Calculated properties

When TiCo2Sn (Fm-3m) is measured, the ordered moment is 1.03 μB (for Co, Moment per Co). According to LAK, Heusler TiCo2Sn (Fm-3m) has a ⟨v_F⟩ of 4.537 10⁵ m/s and a largest atomic spin magnetic moment of 1.403 Bohr magnetons.
According to DFT (PBE), TiTaO4 (Cmc21, orthorhombic) has a volume of 12.7 Å3/atom.
When CaTiO3 (Pnma) is measured, the volume is 11.18 Å³/atom (diffraction). At the rigid-ion Morse (force field) level, CaTiO3 (R3m) (remark: doubtful) shows a volume of 11.4 Å3/atom.
When PbBr2 (Pnma) is measured, the optical gap is 3.93 eV (8 K, two-photon excitation spectroscopy). According to r2SCAN0, lead bromide (R-3m, rhombohedral) has a calculated VBM–CBM gap of 4.34 eV.
At the MACE-MPA-0 (machine-learned potential) level, Ba2RuSnO6 (P4/mmm, tetragonal) (remark: without LO-TO splitting) shows a highest optical phonon frequency at Γ of 615 1/cm.
According to r2SCAN+SOC, BaSrHfSnO6 (Pmmm, orthorhombic) (uniaxial strain ∥ [010]: -0.8%) has a calculated minimum vertical band gap of 4.407 eV.
At the DFT-LDA level, AuAgSn2 (P-6m2, hexagonal) shows a density of states within about 0.2 eV of the Fermi energy of 0.388 states/eV per atom.
According to DFT (PBEsol), AgAl (P-6m2, hexagonal) has a unit-cell parameter a of 2.932 Å, a lattice parameter c of 4.349 Å, a ρ of 6.916 g/cm^3, a mean nearest-neighbour distance of 2.756 Å, a shortest Ag nearest-neighbour distance of 2.756 Å and a maximum distance from Ag to its first-shell neighbors of 2.932 Å.